First-principles data

1. rhombohedral graphite (C) (No. 166), -2.4% (0001) biaxial strain: r²SCAN+rVV10 cell volume per atom 8 Å³ per atom; vs measured: unstrained C (R-3m): volume 8.74 Å³/atom (diffraction)
2. Li₈Cr (No. 139): HSEsol cell volume per atom 19 Å³ per atom
3. InScS₃ (No. 161): BLYP cell volume per atom 23 Å³ per atom
4. Rb₃Cs₃H₃BrCl₂ (No. 8): DFT-PBEsol cell volume per atom 34 Å³ per atom
5. SrGeS2 (R-3m): DFT-HSE06 cell volume per atom 24 Å³ per atom
6. BiLaNa₂Se₄ (No. 10): DFT-HSE06 cell volume per atom 28 Å³ per atom
7. AuRb₂I (No. 166): BLYP cell volume per atom 53 Å³ per atom
8. Rb2YSbTe4 (P2/m): DFT-PBEsol cell volume per atom 36 Å³ per atom
9. half-Heusler ZnLiAs: SCAN cell volume per atom 17 Å³ per atom
10. Y4In3GaSe2 (Pm): PET-OMat-S (machine-learned potential) cell volume per atom 25 Å³ per atom
11. AlCu₂Ba (No. 166), uniaxially strained by +1.5% along [0001]: DFT (LDA) cell volume per atom 22 Å³ per atom
12. PdPt (No. 59): DFT-PBEsol cell volume per atom 15 Å³ per atom